{"formula": "double perovskite Sr2NiIrO6", "sg": "P2_1/c", "xc": "r²SCAN+U", "bulk modulus [GPa]": 151}
{"formula": "Nb2CAs MAX phase", "sg": "P6_3/mmc", "xc": "DFT-r2SCAN", "bulk modulus [GPa]": 216, "measured": "bulk modulus = 224 GPa (295 K, synchrotron X-ray diffraction in a diamond anvil cell to 41 GPa)"}
{"formula": "ScZrNiZn", "sg": "F-43m", "xc": "DFT-r2SCAN", "bulk modulus [GPa]": 112}
{"formula": "Mg6ZnGa", "sg": "I4/mmm", "xc": "DFT-r2SCAN", "bulk modulus [GPa]": 45}
{"formula": "tetragonal NbPd5P", "sg": "P4/mmm", "xc": "DFT-r2SCAN", "bulk modulus [GPa]": 191}
{"formula": "triclinic ordered Mg2In2.5Ga0.5", "sg": "P-1", "xc": "DFT-r2SCAN", "bulk modulus [GPa]": 48}
{"formula": "cubic La4MgPd", "sg": "F-43m", "xc": "DFT-r2SCAN", "bulk modulus [GPa]": 40}
{"formula": "rhombohedral Sr2Rh3Cu", "sg": "R-3m", "xc": "DFT-r2SCAN", "bulk modulus [GPa]": 100}
{"formula": "monoclinic Sr2IrGa2", "sg": "C2/m", "xc": "DFT-r2SCAN", "bulk modulus [GPa]": 47}
{"formula": "monoclinic PaO(AsO4)", "sg": "C2/c", "xc": "DFT-r2SCAN", "bulk modulus [GPa]": 39}
{"formula": "rhombohedral ZnIn2TiO6", "sg": "R3", "xc": "DFT-r2SCAN", "bulk modulus [GPa]": 128}
{"formula": "monoclinic SrV2O6 (strontium metavanadate)", "sg": "C2/c", "xc": "DFT-r2SCAN", "bulk modulus [GPa]": 29}